Calculated properties

delta-cesium lead iodide / r2SCAN+rVV10 / K0 16 GPa [experiment: bulk modulus = 14 GPa (powder, synchrotron XRD in a diamond anvil cell)]